Simulation summary

Calculations on NbWSe4 (space group C2/m) (+1% biaxial strain in the (100) plane) with vdW-DF2 (remark: doubtful) yield an average DOS within approximately ±0.4 eV of the Fermi level of 0.470 states/eV per atom.

Experimentally, LuTaO4 (phase not stated) has a density of 9.75 g/cm³. Calculations on lutetium orthotantalate (space group P-4m2) with DFT (PBE) yield a cell parameter a of 3.575 Å, a lattice parameter c of 5.398 Å, a theoretical density of 10.11 g cm⁻³, an average distance from each atom to its closest neighbor of 2.085 Å, a minimum distance from Lu to its nearest neighbors of 2.154 Å and a longest Lu–neighbour distance in the first coordination sphere of 2.154 Å.

With rigid-ion Morse (force field), we obtain for ordered Sn0.5Si0.5O2 (space group Cmmm) (+2% biaxial strain in the (001) plane) a ΔE vs. the undeformed cell of 11.70 meV/atom and an avg. in-plane stress (+ = tension) of 9.017 GPa.

With DFT (PBE), we obtain for ordered W0.25Mo0.75N (space group P-3m1) an average DOS within approximately ±0.2 eV of the Fermi level of 0.352 states/eV per atom.

With DFT (r2SCAN), we obtain for niobium subcarbide (space group P-3m1) (+0.5% biaxial strain in the (0001) plane) a cell volume per atom of 14 Å^3/atom.

With DFT (LDA), we obtain for cubic perovskite yttrium monoaluminate (at 15 GPa) a theoretical minimum direct energy gap of 3.436 eV.

In experiments on unstrained Au (Fm-3m), the volume is 16.88 Å³/atom (293 K, diffraction). Calculations on fcc gold (-0.8% uniaxial strain along [001]) with r²SCAN+D3(BJ) yield a cell volume per atom of 17 Å^3/atom.

With DFT (PBEsol), we obtain for ordered W0.5Mo0.5Pt (space group Pmm2) a ΔHf of -0.3 eV atom⁻¹.

With hybrid DFT (HSE06), we obtain for a 2D form of HfSSe (on the lattice of PtSSe) a theoretical minimum direct energy gap of 1.299 eV.

With DFT (PBEsol), we obtain for Pb2BiVO6 (space group P4/mmm) (remark: not the ground state) a theoretical Eg of 0.0 eV.

With SevenNet-0 (machine-learned potential), we obtain for Mn3Co2Al3 (space group P-6m2) a lowest zone-center optical phonon frequency (negative if imaginary) of -84.61 1/cm.

Calculations on HfGeSi2O8 (space group Pmmm) with SCAN yield an average electron effective mass of 0.49 m₀.

Calculations on ordered AgIn0.5Ga0.5Te2 (space group Ama2) with DFT (PBE) yield a theoretical density of 5.618 g cm⁻³, an average distance from each atom to its closest neighbor of 2.728 Å, a cell parameter a of 9.146 Å, a lattice parameter b of 9.117 Å and a lattice parameter c of 12.91 Å.

With PBE0@PBE, we obtain for Ba2LaSbO6 (space group R-3) (+2% biaxial strain in the (0001) plane, other dimensions held) a theoretical Eg of 5.9 eV.

In the lab, unstrained BN (hexagonal, P63/mmc) shows a band gap of 6.5 eV (approximate). With HSE06@PBE, we obtain for wurtzite boron nitride (-2% biaxial strain in the (10-10) plane) a theoretical Eg of 6.5 eV.

With SevenNet-l3i5 (machine-learned potential), we obtain for ordered Sn0.25Si0.75O2 (space group Immm) a cell volume per atom of 9 Å^3/atom.

With HSE06@PBE, we obtain for BaHfSi3O9 (space group P-6c2) (-0.8% biaxial strain in the (0001) plane) a theoretical Eg of 6.6 eV.

Calculations on ordered Li3P0.5As0.5 (space group P-6m2) (+3% biaxial strain in the (10-10) plane) with DFT (PBE) yield a lattice parameter c of 7.933 Å, a theoretical density of 1.874 g cm⁻³, an average distance from each atom to its closest neighbor of 2.543 Å, a minimum distance from As to its nearest neighbors of 2.490 Å, a longest As–neighbour distance in the first coordination sphere of 2.891 Å and a relative change in the (10-10) interplanar spacing of -0.763 %.

Calculations on NiAs-type manganese(II) selenide (+1% biaxial strain in the (0001) plane) with DFT (LDA) yield a maximum site-projected spin moment of 3.927 Bohr magnetons, a ΔE vs. the undeformed cell of 1.300 meV/atom and an avg. in-plane stress (+ = tension) of 1.199 GPa.

Calculations on rock-salt BaO (space group Fm-3m) (at 2 GPa) with revTPSS yield a hole eff. mass (directional harmonic avg.) of 0.991 m₀.

Calculations on TaMoCN (space group Cm) with DFT (LDA) yield a total density of states (TDOS) at EF of 0.141 states/eV per atom.

With PET-OMat-S (machine-learned potential), we obtain for CsPbBr2I (space group P4/mmm) (+1.6% biaxial strain in the (100) plane, other dimensions held) (remark: without LO-TO splitting) a maximum zone-center phonon frequency (no LO-TO splitting) of 62 1/cm.

Calculations on Au8SbAs3 (space group Amm2) with DFT (PBE) yield an average DOS within approximately ±0.4 eV of the Fermi level of 0.419 states/eV per atom.

With DFT (r2SCAN), we obtain for Sn3SeTe2 (space group P-3m1) (+2.4% biaxial strain in the (0001) plane) a lowest zone-center optical phonon frequency (negative if imaginary) of -69.47 1/cm.

With DFT (PBE), we obtain for Sb2S2Te (space group I4/mmm) (at 2 GPa) (remark: doubtful) an average DOS within approximately ±0.2 eV of the Fermi level of 0.130 states/eV per atom.

With WC, we obtain for KBa2Ta3O9 (space group P-3m1) a ΔHf of -3.1 eV atom⁻¹.

With hybrid DFT (HSE06), we obtain for tetragonal perovskite lead titanium oxide (+1.6% uniaxial strain along [001], other dimensions held) a theoretical Eg of 3.3 eV.

Calculations on LiSrGaP2 (space group I-4m2) (+1% uniaxial strain along [110]) with GW (G0W0@PBE) yield a theoretical Eg of 1.2 eV.

Calculations on Al4SbAs3 (space group P-43m) with PET-OMAD-S (machine-learned potential) yield a lowest zone-center optical phonon frequency (negative if imaginary) of 76.49 1/cm.

With DFT (r2SCAN), we obtain for In2GaAlAs4 (space group R3m) (remark: doubtful: it includes the strain energy of another functional's geometry) a ΔHf of -0.4 eV atom⁻¹.

Calculations on Rb2PdC2 (space group P-3m1) with DFT (LDA) (remark: doubtful) yield a hole eff. mass (directional harmonic avg.) of 0.664 m₀.

With AM05, we obtain for Sr2SnTiO6 (space group P4/mmm) a cell volume per atom of 13 Å^3/atom.